Simulation summary

KTA (KTiO(AsO4)) / revPBE+D3 (remark: of the electrons alone, at long wavelengths) / optical refractive index 1.95 / optical birefringence 0.139; vs observed: size of the birefringence = 0.0863 (at 1064 nm)
sapphire (Al2O3) / PBE (remark: of the electrons alone, at long wavelengths) / optical refractive index 1.81 / optical birefringence 0.00938; vs observed: refractive index = 1.755 (sapphire, single crystal, at 1010 nm, slightly birefringent), size of the birefringence = 0.008 (corundum, single crystal, visible)
alpha-SnS / r2SCAN (remark: of the electrons alone, at long wavelengths) / optical refractive index 3.33 / optical birefringence 0.211; vs observed: SnS (Pnma): refractive index = 3.6 (single crystal, doped, infrared reflectivity)
wurtzite AlN (P6_3mc), on the r2SCAN+D4 structure / r2SCAN (remark: of the electrons alone, at long wavelengths) / optical refractive index 2.05 / optical birefringence 0.0469; vs observed: refractive index = 2.2
cubic double perovskite Sr2AlNbO6 / LDA (remark: of the electrons alone, at long wavelengths) / optical refractive index 2.15 / optical birefringence 0.000
ZrSe3 (P2_1/m) / r2SCAN0 (remark: of the electrons alone, at long wavelengths) / optical refractive index 2.70 / optical birefringence 0.614
tetragonal scheelite BiVO4 (I4_1/a) / PBE0 (remark: of the electrons alone, at long wavelengths) / optical refractive index 2.42 / optical birefringence 0.168; vs observed: BiVO4 (phase not stated): refractive index = 2.45 (single crystal, at 670 nm, mean refractive index)
LiCuVO4 (Imma), on the r2SCAN+D4 structure / HSE06 (remark: on the structure from r²SCAN+D4, of the electrons alone, at long wavelengths) / optical refractive index 2.06 / optical birefringence 0.211
CdCl2-type CoCl2 / HSE06 (remark: of the electrons alone, at long wavelengths) / optical refractive index 1.72 / optical birefringence 0.271; vs observed: refractive index = 1.51 (at 630 nm)
triclinic TlSbS2, on the r2SCAN+rVV10 structure / r2SCAN+rVV10 with independent particles and G0W0's gap, at long wavelengths / optical refractive index 2.97 / optical birefringence 0.457
phenacite (Be2SiO4) / revPBE+D3 (remark: of the electrons alone, at long wavelengths) / optical refractive index 1.69 / optical birefringence 0.0164; vs observed: refractive index = 1.65 (phenakite, at 589 nm), size of the birefringence = 0.016 (phenakite, single crystal, at 589 nm)
CaCuP2O7 (P21/c) / HSEsol (remark: of the electrons alone, at long wavelengths) / optical refractive index 1.69 / optical birefringence 0.0581
LiBaF3 (Pm-3m) / PBEsol (remark: of the electrons alone, at long wavelengths) / optical refractive index 1.64 / optical birefringence 0.000; vs observed: refractive index = 1.544 (powder, at 589 nm, grain immersion)
chalcostibite CuSbS2 / revPBE+D3 (remark: of the electrons alone, at long wavelengths) / optical refractive index 3.87 / optical birefringence 0.174
rock-salt PbTe / HSE06 (remark: of the electrons alone, at long wavelengths) / optical refractive index 4.66 / optical birefringence 0.000; vs observed: refractive index = 5.5 (infrared)
YGG (Y3Ga5O12) / PBE0 (remark: of the electrons alone, at long wavelengths) / optical refractive index 1.91 / optical birefringence 0.000; vs observed: refractive index = 1.93 (single crystal, at 633 nm)
Sr(NO3)2 (Pa-3) / PBE (remark: of the electrons alone, at long wavelengths) / optical refractive index 1.58 / optical birefringence 0.000; vs observed: refractive index = 1.586 (single crystal, at 589 nm)
orthorhombic CuGeO3 (Pmma), on the r2SCAN+U+rVV10 structure / r2SCAN+U+rVV10 with independent particles and G0W0's gap, at 589 nm / optical refractive index 1.94 / optical birefringence 0.152
spinel CoCr2O4 (Fd-3m), on the r2SCAN+U structure / r2SCAN+U with independent particles and HSE06's gap, at long wavelengths / optical refractive index 2.14 / optical birefringence 0.000
cubic BaF2 (Fm-3m) / revPBE (remark: of the electrons alone, at long wavelengths) / optical refractive index 1.51 / optical birefringence 0.000; vs observed: refractive index = 1.475 (at 589 nm, 298 K)
KVO3 (Pbcm) / revPBE (remark: of the electrons alone, at long wavelengths) / optical refractive index 1.72 / optical birefringence 0.160; vs observed: refractive index = 1.72 (at 589 nm, least principal value), size of the birefringence = 0.142
K2CrO4 (Pnma) / HSEsol (remark: of the electrons alone, at long wavelengths) / optical refractive index 1.63 / optical birefringence 0.0190; vs observed: refractive index = 1.74 (orthorhombic, at 589 nm, 298 K, anisotropic crystal)
spinel ZnGa2O4 (Fd-3m) / HSE06 (remark: of the electrons alone, at long wavelengths) / optical refractive index 1.91 / optical birefringence 0.000; vs observed: refractive index = 1.91 (spectroscopic ellipsometry)
cubic BaZrO3 (Pm-3m) / r2SCAN0 (remark: of the electrons alone, at long wavelengths) / optical refractive index 2.01 / optical birefringence 0.000
santarosaite (CuB2O4) / PBE0 (remark: of the electrons alone, at long wavelengths) / optical refractive index 1.77 / optical birefringence 0.0209; vs observed: refractive index = 1.75 (at 589 nm), size of the birefringence = 0.0031 (at 800 nm, 293 K, static birefringence at the 1.55 eV probe energy)
cristobalite-type BPO4 / PBE0 (remark: of the electrons alone, at long wavelengths) / optical refractive index 1.57 / optical birefringence 0.00442; vs observed: refractive index = 1.597 (high-cristobalite type, at 589 nm, mean index), size of the birefringence = 0.0052 (at 1014 nm)
KI (Fm-3m) / LDA (remark: of the electrons alone, at long wavelengths) / optical refractive index 1.77 / optical birefringence 0.000; vs observed: refractive index = 1.677 (cubic, at 589 nm, 298 K)
chalcocyanite (CuSO4) / revPBE (remark: it relaxed far from the starting structure; of the electrons alone, at long wavelengths) / optical refractive index 2.57 / optical birefringence 0.545; vs observed: refractive index = 1.733 (at 589 nm, 298 K)
rock-salt NaCl (Fm-3m), on the r2SCAN structure / PBEsol (remark: on the structure from r²SCAN, of the electrons alone, at long wavelengths) / optical refractive index 1.60 / optical birefringence 0.000; vs observed: refractive index = 1.54 (approximate)
GdAlO3 perovskite (Pnma) / revPBE+D3 (remark: of the electrons alone, at long wavelengths) / optical refractive index 2.12 / optical birefringence 0.0331
LiAl(PO4)(OH) (P-1), on the r2SCAN+rVV10 structure / r2SCAN (remark: of the electrons alone, at long wavelengths) / optical refractive index 1.63 / optical birefringence 0.0292; vs observed: refractive index = 1.636 (montebrasite, at 589 nm, greatest principal value)
tetragonal KN3 / PBE (remark: of the electrons alone, at long wavelengths) / optical refractive index 1.57 / optical birefringence 0.224; vs observed: size of the birefringence = 0.14 (at 589 nm, approximate value)